First-principles data

## Mg5Cd3S8 (P222, no. 16), +1% strain applied along the [100] axis
PBEsol+D3(BJ) results
calculated VBM–CBM gap: 2.26 eV

## B2 MgSc (Pm-3m)
PET-MAD-S 1.6 (machine-learned potential) results
V/N: 23.4 A^3/atom

## Cd4SeSTe2 (Pm, no. 6), +2.4% (001) biaxial strain
HSE results
calculated smallest direct gap: 0.484 eV

## SnGeSi2O8 (P1, no. 1)
GGA-PBE results
V/N: 17.3 A^3/atom

## TiPd2Zn (P4/mmm)
GGA-PBEsol results
V/N: 14.5 A^3/atom

## orthorhombic MgSiN2, +2% strain applied along the [100] axis
PET-OMat-S (machine-learned potential) results
V/N: 11.0 A^3/atom

## HfSnSe2Te2, two-dimensional structure
GGA-PBE results
lattice parameter a: 3.877 Å
length of lattice vector b: 7.020 Å
average nearest-neighbor distance ⟨dNN⟩: 2.759 Å
distance between the outermost atomic planes: 3.414 Å
d_min(Sn–first shell): 2.788 Å
longest Sn–neighbour distance in the first coordination sphere: 2.966 Å

## Ba2ZrSnO6 (Fm-3m, no. 225), +1% (001) biaxial strain
HSE06@PBE results
calculated smallest direct gap: 5.415 eV
measured: unstrained BaZr0.5Sn0.5O3 (alloy, Pm-3m): band gap = 4.2 eV (UV-vis diffuse reflectance at room temperature)